First-principles data

| compound | symmetry | case | functional | remark | result | measured |
|---|---|---|---|---|---|---|
| monoclinic Ti2GaSeS2 | C2, No. 5 | uniaxially strained by +1.2% along [010] | GGA-PBEsol | - | atomic volume 16.3 Å3/atom | - |
| monoclinic SiC | Cm, No. 8 | uniaxially strained by +1.6% along [010] | GGA-PBE | - | density of electronic states g(E) within roughly 0.2 eV on either side of the Fermi level 0.192 states/eV per atom; total energy per atom referenced to zero strain 2.037 meV per atom; σ (uniaxial, tension positive) 3.600 GPa | - |
| rhombohedral Mg6WTeO12 | R-3, No. 148 | - | SevenNet-l3i5 (machine-learned potential) | - | lowest ω_opt(Γ) (< 0 if imaginary) 111.8 cm^-1 | - |
| LuV3O9 | P21/m | - | PBE+U | - | a-axis lattice constant 5.053 Å; cell parameter along the b axis 7.128 Å; cell length c 7.864 Å; β angle of the conventional unit cell 92.40 ° | - |
| bcc Co | - | - | LDA | - | atomic volume 10.3 Å3/atom | Co (Fm-3m): volume = 11.17 Å³/atom (diffraction) |
| trigonal ordered ZnS0.5Se0.5 | P3m1, No. 156 | uniaxially strained by -0.5% along [0001] | MACE-MPA-0 (machine-learned potential) | - | total energy per atom referenced to zero strain 0.188 meV per atom; σ (uniaxial, tension positive) -0.533 GPa | - |
| SnC | P63mc | - | GGA-PBEsol | - | atomic volume 15.9 Å3/atom | - |
| W2Ta2SeTe7 | Pm | - | r²SCAN | - | density of electronic states g(E) within roughly 0.4 eV on either side of the Fermi level 0.429 states/eV per atom | - |
| YAl2InN4 | P2/m | on the lattice of YSc2InN4 | HSE | - | calculated Eg (direct) 1.615 eV | - |
| trigonal ZnGeN2 | P3m1, No. 156 | uniaxially strained by +2.4% along [11-20] | GGA-PBE | - | mean ε_trans -0.589 % | - |
| InGaSSe | Cm | - | PBE+D3(BJ) | without LO-TO splitting | maximum zone-center phonon frequency (no LO-TO splitting) 300 cm^-1 | - |
| HgGa3 | P63/mmc | - | GGA-PBEsol | - | formation energy 0.04 eV atom⁻¹ | - |
| orthorhombic ordered AlSe0.5S0.5 | Pmn21, No. 31 | uniaxially strained by +1% along [001] | HSE06@PBE | - | calculated bandgap energy 2.47 eV | - |
| Pt2AuAg | C2/m | +3.38% shear strain between [100] and [010] | PET-OMat-S (machine-learned potential) | - | total energy per atom referenced to zero strain 1.337 meV per atom; shearing stress (τ) 0.790 GPa | - |
| tetragonal Ba2FeNbO6 | P4/mmm, No. 123 | - | LDA | - | atomic volume 12.7 Å3/atom | - |
| rhombohedral ordered Hf0.5Zr0.5C | R-3m, No. 166 | under 5 GPa pressure | GGA-PBE | - | a-axis lattice constant 3.286 Å; cell length c 16.09 Å; crystallographic density Dx 9.725 g/cc; ⟨dNN⟩ 2.318 Å; min. Zr–1NN distance 2.334 Å; first-shell Zr bond distance (max.) 2.334 Å | - |
| rhombohedral La2ScAlO6 | R-3, No. 148 | under biaxial strain of +1% in the (0001) plane | PET-OMat-S (machine-learned potential) | - | atomic volume 12.5 Å3/atom | - |
| rhombohedral H2ZrWO6 | R-3, No. 148 | - | GGA-PBEsol | - | electron band mass 0.59 mₑ | - |
| orthorhombic SrHfMn2Ga10 | Pmmm, No. 47 | +2.4% biaxial strain in (001), no Poisson relaxation | MACE-MPA-0 (machine-learned potential) | - | total energy per atom referenced to zero strain 9.616 meV per atom; mean biaxial stress (tension positive) 3.249 GPa | - |
| orthorhombic WMoO5 | Amm2, No. 38 | under biaxial strain of +1.2% in the (001) plane | SevenNet-0 (machine-learned potential) | - | atomic volume 14.4 Å3/atom | - |
| tetragonal ordered In0.5Ga0.5P | P-4m2, No. 115 | using the InGaAs2 cell parameters | GGA-PBEsol | without LO-TO splitting | maximum zone-center phonon frequency (no LO-TO splitting) 292 cm^-1 | unstrained In0.5Ga0.5P (alloy, F-43m): highest zone-centre phonon = 372 cm⁻¹ (infrared transmission) |
| cubic Cd2AlO4 | Fd-3m, No. 227 | - | PBEsol+U | doubtful | density of electronic states g(E) within roughly 0.4 eV on either side of the Fermi level 0.584 states/eV per atom | - |
| trigonal Ti2NbCN2 | P-3m1, No. 164 | under biaxial strain of -4.5% in the (0001) plane | MACE-MPA-0 (machine-learned potential) | - | atomic volume 9.6 Å3/atom | - |
| orthorhombic Ga5AlP3As3 | Pmm2, No. 25 | uniaxially strained by -2% along [001] | GGA-PBEsol | - | hole effective mass (harmonic mean over directions) 0.171 mₑ; total energy per atom referenced to zero strain 2.389 meV per atom; σ (uniaxial, tension positive) -1.662 GPa | - |